Computed values

With DFT (PBEsol), we obtain for Ga2AlAs2Sb (Imm2, #44) a calculated band-gap energy of 0.18 eV. Calculations on a sheet of GaTe (gallium telluride) (R3m, #160) (4-layer stack) with DFT (PBE) yield a calculated band-gap energy of 0.46 eV. Measurements on GaTe (C2/m) find a band gap of 1.67 eV (nanostructure, 4 layers, room-temperature photoluminescence peak). With DFT-LDA, we obtain for a (110) slab of Sr-Mg compound SrMg (Pm-3m, #221) (slab thickness = 17.8 Å) a calculated band-gap energy of 0.00 eV. Calculations on a (010) slab of ordered Sn0.5Ge0.5Te (Cm, #8) (slab thickness = 6.4 Å) with GLLB-SC yield a calculated band-gap energy of 0.96 eV. With HSE06@PBE, we obtain for a sheet of BiSbTe3 (P2/m, #10) (1 ML) a calculated band-gap energy of 1.21 eV. Calculations on ordered Mg0.5Zn0.5O (R-3m, #166) with DFT (PBE) yield a calculated band-gap energy of 2.70 eV. In experiments on Mg0.5Zn0.5O (alloy, P63mc), the band gap is 4.5 eV (film). Calculations on a sheet of BiSbS3 (C2/m, #12) (1 ML) with DFT (PBEsol) yield a calculated band-gap energy of 1.24 eV. With HSE06@PBE, we obtain for the (0001) surface of α-quartz GeO2 (P3221) (9.5 Å film) a calculated band-gap energy of 5.19 eV. As measured, bulk GeO2 (hexagonal, quartz type, P3121) has a band gap of 6.6 eV.